Formula & Symmetry & System & measured & Theory & Remark & Result \\
\hline
Al₃AgLa₂CaGe₂ & No. 38 & - & - & AM05 & - & density of states within about 0.2 eV of the Fermi energy 0.454 states/eV per atom \\
Zn₂CdMgS₄ & No. 121 & +1.5% strain applied along the [110] axis & - & rMS-RPBEl & - & E(ε) − E(0) 1.301 meV/atom; uniaxial stress σ (positive in tension) 1.246 GPa \\
Mg₇Se₃Te₄ & No. 160 & - & - & PET-MAD-S 1.6 (machine-learned potential) & without LO-TO splitting & highest optical phonon frequency at Γ 321 cm-1 \\
ZnMg₃O₄ & No. 25 & +3% biaxial strain in (001), no Poisson relaxation & - & WC & - & E(ε) − E(0) 17.50 meV/atom; average in-plane stress (σ_xx + σ_yy)/2 (tensile > 0) 7.829 GPa \\
CdAgRhH6 & F-43m & - & - & optB88-vdW & - & electron band mass 0.64 m_e \\
Zn₂Cd₃Se₄Te & No. 44 & - & - & optPBE-vdW & - & ΔE_f -0.59 eV/atom \\
BiNa₇O₆ & No. 146 & - & - & r2SCAN+D3(BJ)-ATM & doubtful & direction-averaged hole mass m_h (harmonic mean) 8.294 m_e \\
LaSF & No. 187 & - & - & PET-MAD-S 1.6 (machine-learned potential) & - & lattice thermal conductivity at 300 K, averaged over x, y and z 6.153 W/m·K; 300 K lattice thermal conductivity (LTC) transverse to the c axis 5.905 W/m·K; c-axis lattice thermal conductivity at 300 K 6.650 W/m·K; directionally averaged lattice thermal conductivity at 300 K without isotope scattering 6.159 W/m·K \\
Al₂GaN₃ & No. 119 & pressure: 1.5 GPa & Al2GaN3 (alloy, P63mc): band gap 4.87 eV (film, optical transmittance and reflectance) & PBEsol & - & computed band gap 3.14 eV \\
Al₄GaTi₅ & No. 123 & - & - & r2SCAN & - & density of states within about 0.2 eV of the Fermi energy 0.765 states/eV per atom \\
TiN & No. 189 & - & - & SevenNet-0 (machine-learned potential) & - & softest optical mode frequency at q = 0 (negative if unstable) 85.47 cm-1 \\
CuMgBa₂ & No. 160 & - & - & PBEsol & - & Debye temperature from elastic constants 100.2 K \\
CdNaKO₂ & No. 12 & - & - & MACE-MPA-0 (machine-learned potential) & - & softest optical mode frequency at q = 0 (negative if unstable) 53.85 cm-1 \\
Ca3BPO3 & P63/mmc & - & - & r2SCAN & without LO-TO splitting & highest optical phonon frequency at Γ 1308 cm-1 \\
Pt₂RuSc₃ & No. 12 & - & - & BEEF-vdW & doubtful: the cells may differ in a second way, such as a distortion that only some of them made, so their differences needn't come from the stated change & density of states within about 0.4 eV of the Fermi energy 0.555 states/eV per atom \\
TaTi₂C₃ & No. 164 & - & - & r2SCAN & - & density of states within about 0.2 eV of the Fermi energy 0.242 states/eV per atom \\
Au₂BaGeSe₄ & No. 23 & - & - & r2SCAN & - & direction-averaged hole mass m_h (harmonic mean) 0.502 m_e \\
NbHf₃N₄ & No. 139 & - & - & r2SCAN+SOC & doubtful: it includes the strain energy of another functional's geometry & ΔE_f -1.69 eV/atom \\
Sr₂As₂O₂Te₃ & No. 12 & - & - & HISS & - & electron band mass 0.29 m_e \\
RhMoHfTa & No. 99 & - & - & PET-OMat-S (machine-learned potential) & - & bulk modulus 197 GPa \\
gamma-CuBr & - & pressure: 0.5 GPa & CuBr (F-43m) at ambient pressure: longitudinal speed of sound 3.33 km/s (single crystal, low temperature, resonant Brillouin scattering), Debye temperature 207 K (300 K) & PBEsol & - & isotropic Poisson ratio (VRH) 0.399; longitudinal wave velocity of the polycrystalline aggregate 3.667 km s⁻¹; transverse wave speed c_T in a polycrystalline solid 1.503 km s⁻¹; Debye temperature from elastic constants 181.7 K \\
MoPtNi2 & Pmm2 & - & - & PBEsol & - & bulk modulus 265 GPa \\
R-Nb₂O₅ & - & -3% strain applied along the [001] axis & unstrained Nb2O5 (C2/m): volume 14.64 Å³/atom (diffraction) & r2SCAN+D3(BJ)-ATM & - & cell volume per atom 13.7 A^3/atom \\
InS & No. 166 & under +4.5% shear between [11-20] and [0001] & unstrained InS (Pnnm): highest zone-centre phonon 317.6 cm⁻¹ (single crystal, 300 K, Raman scattering) & SevenNet-0+D3(BJ) (machine-learned potential) & without LO-TO splitting & highest optical phonon frequency at Γ 307 cm-1 \\
BiBa₄Te₂Br & No. 139 & - & - & PBEsol+D3 & without LO-TO splitting & highest optical phonon frequency at Γ 114 cm-1 \\
Ba₄SSe₃ & No. 65 & (100)-plane biaxial strain: -2.4% & - & PET-OMAD-S+D3(BJ) (machine-learned potential) & - & cell volume per atom 32.2 A^3/atom \\
Ruddlesden-Popper MnSr₂O₄ & - & +2.4% biaxial strain in (100), no Poisson relaxation & - & SevenNet-l3i5 (machine-learned potential) & not the ground state & softest optical mode frequency at q = 0 (negative if unstable) 98.82 cm-1 \\
ZnVF6 & P312 & - & - & MACE-MPA-0 (machine-learned potential) & - & bulk modulus 51 GPa \\
MgGeN₂ & No. 166 & -0.5% strain applied along the [11-20] axis & MgGeN2 (Pna21): band gap 4.28 eV (film, optical transmittance) & HSE06@PBE & - & computed band gap 3.60 eV \\
CsClF₆ & No. 166 & - & - & PBEsol & doubtful & direction-averaged hole mass m_h (harmonic mean) 7.108 m_e \\
LuY3Ag2 & P4/mmm & - & - & r2SCAN & - & density ρ 6.898 g/cm3; avg. NN distance r_NN 3.201 Å; unit-cell edge length a 3.599 Å; length of lattice vector c 12.22 Å; ⟨d_NN⟩ (Lu site, 12-fold coordination) 3.554 Å \\
cubic BAs & No. 216 & - & thermal conductivity 1160 W/(m K) (295 K, time-domain thermoreflectance) & PBEsol & - & lattice thermal conductivity at 300 K, averaged over x, y and z 1204 W/m·K; directionally averaged lattice thermal conductivity at 300 K without isotope scattering 1386 W/m·K \\